First-principles data

compound, space group, observed, theory, remark, result
LiGeBO4, #173, -, HSE06 hybrid DFT, -, calculated min. direct gap 6.33 eV
ZnMoTeO6, #18, -, HSE06 hybrid DFT, -, calculated min. direct gap 4.34 eV
TlBCl4, #88, -, HSE06 hybrid DFT, -, calculated min. direct gap 5.35 eV
Sc2GaO3(BO3), #12, -, DFT (PBEsol), -, calculated min. direct gap 4.13 eV
BaNH, #129, -, HSE06 hybrid DFT, -, calculated min. direct gap 2.54 eV
CsVF6, #148, -, HSE06 hybrid DFT, -, calculated min. direct gap 5.23 eV
Na2CO3, C2/m, -, HSE06 hybrid DFT, -, calculated min. direct gap 6.06 eV
YAgO2, R-3m, -, HSE06 hybrid DFT, -, calculated min. direct gap 4.36 eV
OsAsTe, P21/c, -, r2SCAN meta-GGA, -, calculated min. direct gap 1.63 eV
RhI2Cl, #12, -, HSE06 hybrid DFT, -, calculated min. direct gap 2.13 eV
KSnO2F, P4/mmm, -, HSE06 hybrid DFT, -, calculated min. direct gap 2.60 eV
AgI, #194, AgI (P63mc): band gap 2.8 eV, HSE06 hybrid DFT, -, calculated min. direct gap 2.17 eV
RbZn4P3, #123, -, HSE06 hybrid DFT, -, calculated min. direct gap 0.95 eV; density ρ 4.33 g/cc; decomposition energy ΔEd (compound minus competing phases) -18 meV/atom
Bi2TeO6, Cmce, -, HSE06 hybrid DFT, -, calculated min. direct gap 2.97 eV; calculated band gap including spin-orbit coupling 2.91 eV; density ρ 8.84 g/cc; decomposition energy ΔEd (compound minus competing phases) 6 meV/atom
Li2TlAlS4, #121, -, HSE06 hybrid DFT, -, calculated min. direct gap 2.52 eV
RbLiS, #129, -, HSE06 hybrid DFT, -, calculated min. direct gap 4.03 eV
Föppl-structure Li2O2, -, "optical gap 3.0 eV (powder, 295 K, UV/Vis diffuse reflectance)", r2SCAN meta-GGA, -, calculated min. direct gap 2.83 eV
SrHgO2, #166, -, HSE06 hybrid DFT, -, calculated min. direct gap 4.26 eV; density ρ 6.52 g/cc; decomposition energy ΔEd (compound minus competing phases) -193 meV/atom
Pr6O7Se2, #157, -, HSE06 hybrid DFT, 4f levels left out, calculated min. direct gap 4.15 eV
RbAsN2, I-42d, -, r2SCAN meta-GGA, -, calculated min. direct gap 2.57 eV
Na2SrSbH, #127, -, HSE06 hybrid DFT, -, calculated min. direct gap 0.84 eV; calculated band gap including spin-orbit coupling 0.61 eV
LuRhO3 perovskite, -, "band gap 2.2 eV (perovskite, approximate)", HSE06 hybrid DFT, -, calculated min. direct gap 2.81 eV; density ρ 9.82 g/cc
Y6WO12, R-3, "Y6WO12 (Fm-3m): density 6000 kg/m³, or 6 g/cm³", HSE06 hybrid DFT, -, calculated min. direct gap 4.77 eV; density ρ 5.92 g/cc; decomposition energy ΔEd (compound minus competing phases) -14 meV/atom
Sc2Ta4O2Se11, #12, -, HSE06 hybrid DFT, -, calculated min. direct gap 0.22 eV
Mg2SnSiP4, #82, -, HSE06 hybrid DFT, -, calculated min. direct gap 2.34 eV
NaMoO3(OH)·H2O, #4, -, HSE06 hybrid DFT, -, calculated min. direct gap 3.78 eV
MoO2F2, Fmm2, -, HSE06 hybrid DFT, -, calculated min. direct gap 5.50 eV
PbSb2O6-type SrSb2O6, P-31m, -, HSE06 hybrid DFT, -, calculated min. direct gap 5.14 eV; density ρ 5.43 g/cc
TlAl2AsSe6, #1, -, HSE06 hybrid DFT, -, calculated min. direct gap 2.18 eV
NaSb3O4I2, #38, -, HSE06 hybrid DFT, -, calculated min. direct gap 2.68 eV
PtSn3SiO4, #160, -, HSE06 hybrid DFT, -, calculated min. direct gap 0.87 eV
Cs2AgAuBr6, #139, -, HSE06 hybrid DFT, -, calculated min. direct gap 0.96 eV